Ca3Si3O8(OH)2 (P-1): theory against experiment

Density
- calculated, r²SCAN: 2.9 g/cm³
- experiment: 2.897 g/cm³ (rosenhahnite, X-ray density)
- experiment: 2.89 g/cm³ (rosenhahnite)
- experiment: 2.905 g/cm³ (rosenhahnite, single crystal, X-ray density from cell)

Volume
- calculated, r²SCAN: 11.64 Å³/atom
- experiment: 11.67 Å³/atom (diffraction)